Calculated properties

According to r²SCAN, VBN2 (space group P63mc, hexagonal) has a shear modulus μ of 254 GPa and an elastic modulus of 606 GPa. According to r²SCAN, Mn2Pd4As (space group P-4m2) has a shear modulus μ of 41 GPa and an elastic modulus of 112 GPa. At the r²SCAN level, MgCr2S4 (space group Fd-3m) shows a shear modulus μ of 36 GPa and an elastic modulus of 94 GPa. At the r²SCAN level, TaMn3Pd12 (space group P4/mmm) shows a shear modulus μ of 71 GPa and an elastic modulus of 187 GPa. At the r2SCAN+U level, Magnéli phase Ti6O11 shows a shear modulus μ of 90 GPa and an elastic modulus of 234 GPa. At the r²SCAN level, PtRh3Mn4 (space group P4/mmm, tetragonal) shows a shear modulus μ of 86 GPa and an elastic modulus of 222 GPa. At the r2SCAN+rVV10 level, CuPdNiLa (space group Pmma, orthorhombic) shows a shear modulus μ of 31.7 GPa and an elastic modulus of 86.6 GPa. Experiment gives PbSe (Fm-3m) a shear modulus of 25.3 GPa (300 K, from measured sound speeds, ultrasonic pulse-echo) and a Young's modulus of 66.9 GPa (clausthalite). According to r²SCAN, rock-salt PbSe has a shear modulus μ of 30 GPa and an elastic modulus of 74 GPa. At the r2SCAN+U level, Cr4AlLiO6 (space group C222, orthorhombic) shows a shear modulus μ of 46 GPa and an elastic modulus of 124 GPa. At the r2SCAN+rVV10 level, 1T-ZrS2 shows a shear modulus μ of 26 GPa and an elastic modulus of 63 GPa. At the r²SCAN level, Ni5Fe5Si6 (space group Amm2, orthorhombic) shows a shear modulus μ of 79 GPa and an elastic modulus of 209 GPa. According to r²SCAN, VNbSr2O6 (space group I41/amd, tetragonal) has a shear modulus μ of 107 GPa and an elastic modulus of 266 GPa. In experiments on Ti5Si4 (P41212), the Young's modulus is 241 GPa (polycrystal, nanoindentation at 50 mN). According to r²SCAN, Ti5Si4 (space group P41212, tetragonal) has a shear modulus μ of 102 GPa and an elastic modulus of 250 GPa. According to r2SCAN+U, Co2CuO3 (space group P63mc, hexagonal) has a shear modulus μ of 55 GPa and an elastic modulus of 146 GPa. According to r²SCAN, Ni2CoMn3 (space group R32, rhombohedral) has a shear modulus μ of 61 GPa and an elastic modulus of 160 GPa. At the r2SCAN+U level, MnSr3AsF5 (space group R-3m, rhombohedral) shows a shear modulus μ of 34 GPa and an elastic modulus of 86 GPa.